{"compound": "tetragonal NbSiAs", "space_group": "P4/nmm", "method": "rev-vdW-DF2", "volume [Å³/atom]": 16.2, "expt.": "volume 16.04 Å³/atom (diffraction)"}
{"compound": "TlCrGeS4", "space_group": "Pm", "method": "r2SCAN", "hole mass in the heaviest direction [mₑ]": 6.20, "holes' distance to the next band at their edge [eV]": 0.21, "electrons' least distance to the next band, among the states near their edge [eV]": 0.88, "holes' least distance to the next band, among the states near their edge [eV]": 0.05}